First-principles data

BaGa4O7 (Pmn21, orthorhombic) ((001) in-plane biaxial strain of -1%) was studied in SevenNet-l3i5 (machine-learned potential), where its volume equals 14.9 Å³ per atom. Within r2SCAN, Mg6Rh2Pt (P-3m1, trigonal) is found to have a volume of 16.6 Å³ per atom. Within HISS, Ni12AlP3 (P4/mmm, tetragonal) ((100) in-plane biaxial strain of -0.8%) is found to have a volume of 10.1 Å³ per atom. When BaSiF6 (R-3m) is measured, the volume is 13.08 Å³/atom (diffraction). Within r2SCAN, barium hexafluorosilicate (BaSiF6) (Fm-3m, cubic) is found to have a volume of 19.6 Å³ per atom. TaMoWReSe8 (Pmm2, orthorhombic) was studied in vdW-DF, where its volume equals 23.4 Å³ per atom. HfFeCo4 (F-43m, cubic) was studied in PET-OMat-S (machine-learned potential), where its volume equals 12.7 Å³ per atom. Within PBEsol, Zr2TiCo2Si3 (Cmc21) is found to have a volume of 14.5 Å³ per atom. Within r2SCAN, V3ZnN2 (P63/mmc, hexagonal) is found to have a volume of 10.6 Å³ per atom. Within r2SCAN+rVV10, cubic Laves phase CaPd2 is found to have a volume of 18.6 Å³ per atom. Within rev-vdW-DF2, Hf3SeTe5 (P3m1, trigonal) is found to have a volume of 29.0 Å³ per atom. Within PBEsol, Ca3HfTiO7 (I4mm, tetragonal) (at 16 GPa) is found to have a volume of 11.8 Å³ per atom. LiSeO2F (P21/m, monoclinic) was studied in r2SCAN, where its volume equals 13.6 Å³ per atom. Nb6MoNi5 (Immm, orthorhombic) was studied in MACE-MPA-0 (machine-learned potential), where its volume equals 15.1 Å³ per atom. Ni5CuP (P4/mmm, tetragonal) was studied in SevenNet-l3i5 (machine-learned potential), where its volume equals 11.4 Å³ per atom. Within r2SCAN+D3(BJ), Ag3LaAs2 (P-3m1) is found to have a volume of 20.6 Å³ per atom. MoW2Al6 (C222) was studied in r2SCAN+rVV10, where its volume equals 15.1 Å³ per atom. In the lab, CuGaO2 (R-3m) shows a volume of 11.32 Å³/atom (diffraction). 3R-copper gallium oxide was studied in PBEsol+D3, where its volume equals 10.8 Å³ per atom. Within PBEsol, BaVSe2H (P4/mmm, tetragonal) (remark: not the ground state) is found to have a volume of 20.3 Å³ per atom. Within PBEsol, CrFe3Te4 (P-43m, cubic) ((001) in-plane biaxial strain of -2%) is found to have a volume of 22.0 Å³ per atom. Experimentally, unstrained C16H11ClO (P1) has a volume of 10.22 Å³/atom (100 K, diffraction). C16H11ClO (P1, triclinic) (ε_[010] = +0.75%, uniaxial) was studied in rVV10, where its volume equals 9.9 Å³ per atom. Within r2SCAN, LiLa2TaO6 (P21/c, monoclinic) is found to have a volume of 12.9 Å³ per atom. Within PBEsol, Nb6V7 (R-3m, rhombohedral) is found to have a volume of 15.3 Å³ per atom. Within r2SCAN, ScSeO (P-1, triclinic) is found to have a volume of 17.4 Å³ per atom. Within PET-OMat-S (machine-learned potential), Mn3FePd4 (P2/m, monoclinic) ((001) in-plane biaxial strain of +1%) is found to have a volume of 14.9 Å³ per atom. In the lab, unstrained SiO2 (P3221) shows a volume of 12.56 Å³/atom (diffraction). Within non-SCC DFTB (tight binding), silica (SiO2) (P21/c, monoclinic) ((100) in-plane biaxial strain of -1.5%) is found to have a volume of 14.9 Å³ per atom. Measurements on SrC2 (C2/c) find a volume of 19.25 Å³/atom (diffraction). Within PBEsol, SrC2-II (C2/c) is found to have a volume of 18.7 Å³ per atom. Within r2SCAN, NaLaRu2O6 (P4/mmm, tetragonal) is found to have a volume of 12.0 Å³ per atom. Within r2SCAN, Mg2C (Fm-3m) (+2% uniaxial strain along [111]) is found to have a volume of 13.4 Å³ per atom. Sn7S2SeTe4 (R3m) was studied in PBEsol, where its volume equals 28.1 Å³ per atom. Within MACE-MPA-0 (machine-learned potential), NiPt (P2/m, monoclinic) (ε_[001] = +1%, uniaxial) is found to have a volume of 13.5 Å³ per atom. Within SevenNet-0 (machine-learned potential), Sb4Ta2O11 (P-1, triclinic) is found to have a volume of 15.4 Å³ per atom. Within r2SCAN, Hf3CN2 (C2/m, monoclinic) is found to have a volume of 11.8 Å³ per atom.